Simulation summary

crystal  symmetry  functional  result  measured
wolframite-type MgWO4  -  HSE06  calculated minimum direct energy gap 5.04 eV; theoretical density 6.89 g/cc; formation energy with respect to competing phases -83 meV per atom  band gap 4.06 eV (wolframite, monoclinic), density 6.89 g/cm³
Ca3MgSe4  Cmmm  HSE06  calculated minimum direct energy gap 3.11 eV; calculated band gap with SOC 2.97 eV  -
K2Pb2Te3  C2/c  HSE06  calculated minimum direct energy gap 1.17 eV; calculated band gap with SOC 0.64 eV  -
chalcopyrite CuGaSe2  I-42d  HSE06+D3  calculated minimum direct energy gap 1.55 eV; calculated band gap with SOC 1.48 eV; theoretical density 5.71 g/cc; formation energy with respect to competing phases -73 meV per atom  band gap 1.68 eV (chalcopyrite), band gap 1.67 eV (chalcopyrite, direct), density 5.56 g/cm³ (chalcopyrite)
CuBe2GaSe4  I-4  HSE06  calculated minimum direct energy gap 2.53 eV; calculated band gap with SOC 2.43 eV  -
Cu2MgSiSe4  Pmn21  HSE06  calculated minimum direct energy gap 2.11 eV; theoretical density 4.61 g/cc; formation energy with respect to competing phases -16 meV per atom  density 4.676 g/cm³ (orthorhombic, single crystal, calculated from X-ray cell)
La2Be2GeO7  P-421m  HSE06  calculated minimum direct energy gap 5.95 eV; calculated band gap with SOC 5.94 eV  -
Na2PdSe2  Cmc2_1  HSE06  calculated minimum direct energy gap 2.10 eV; calculated band gap with SOC 1.54 eV  -
pyrochlore Y2Ti2O7  Fd-3m  HSE06  calculated minimum direct energy gap 4.56 eV; theoretical density 5.02 g/cc; formation energy with respect to competing phases -5 meV per atom  density 5.03 g/cm³ (pyrochlore, directly measured density)
RbAlMo2O8  P-3m1  HSE06  calculated minimum direct energy gap 5.41 eV  -
baddeleyite-type HfO2  -  r²SCAN0  calculated minimum direct energy gap 6.94 eV; theoretical density 10.21 g/cc; formation energy with respect to competing phases -405 meV per atom  smallest direct gap 5.61 eV (monoclinic, powder, 300 K, diffuse reflectance), density 10.108 g/cm³ (monoclinic, baddeleyite type, 298 K, X-ray density)
ZnBe3Se4  P-43m  HSE06  calculated minimum direct energy gap 3.56 eV; theoretical density 4.58 g/cc; formation energy with respect to competing phases 31 meV per atom  -
Ni6GeO8  Fm-3m  r²SCAN+U  calculated minimum direct energy gap 3.91 eV; calculated band gap with SOC 3.54 eV  -
Fe2TiO5  P-1  HSE06  calculated minimum direct energy gap 3.26 eV  Fe2TiO5 (alloy, Cmcm): smallest direct gap 2.16 eV (diffuse reflectance)
BeCdSn2P4  I-4  HSE06  calculated minimum direct energy gap 1.59 eV  -
AsSe2S  P1  HSE06  calculated minimum direct energy gap 1.39 eV; calculated band gap with SOC 0.85 eV  -
CuIn3P2Te2  P-4m2  r²SCAN  calculated minimum direct energy gap 0.27 eV  -
α-As4S4  -  HSE06  calculated minimum direct energy gap 2.68 eV; calculated band gap with SOC 2.54 eV  band gap 2.4 eV (α-realgar)
SiSe  Cmc2_1  HSE06  calculated minimum direct energy gap 1.06 eV  -
LiAgGa2Te4  I-4  HSE06  calculated minimum direct energy gap 1.98 eV; calculated band gap with SOC 1.73 eV  -
orthorhombic CdP2  -  HSE06+D3  calculated minimum direct energy gap 2.50 eV; calculated band gap with SOC 2.11 eV; theoretical density 4.30 g/cc; formation energy with respect to competing phases -17 meV per atom  density 4.19 g/cm³ (α, single crystal, directly measured density); CdP2 (P43212): band gap 2.02 eV (single crystal, 293 K); CdP2 (phase not stated): band gap 2.02 eV
AcBi3S6  P2_1/m  HSE06  calculated minimum direct energy gap 1.91 eV; calculated band gap with SOC 1.49 eV  -
MoTe2O7  P2_1/c  HSE06  calculated minimum direct energy gap 4.22 eV; calculated band gap with SOC 4.16 eV; theoretical density 4.89 g/cc; formation energy with respect to competing phases -4 meV per atom  -
6H-perovskite Ba3ZnIr2O9  -  r²SCAN  calculated minimum direct energy gap 0.11 eV  -